Q: What does HSE06+D3 give for Cu1 Te2 Y1 (P3m1)?
A: The calculated bandgap is 1.06 eV.
Experiment gives Cu1 Te2 Y1 (low-temperature trigonal, P-3m1) a band gap of 0.6 eV (ceramic).

Task: estimate the hybrid DFT (HSE06) result for PSCl (Ama2).
Answer: calculated bandgap 3.19 eV

Task: estimate the hybrid DFT (HSE06) result for Zn4AlPS4 (Imm2).
Answer: calculated bandgap 3.20 eV

Q: What does GW (G₀W₀@r²SCAN) give for Mg2ScNbO6 (R3) (start: r²SCAN)?
A: The calculated bandgap is 6.09 eV.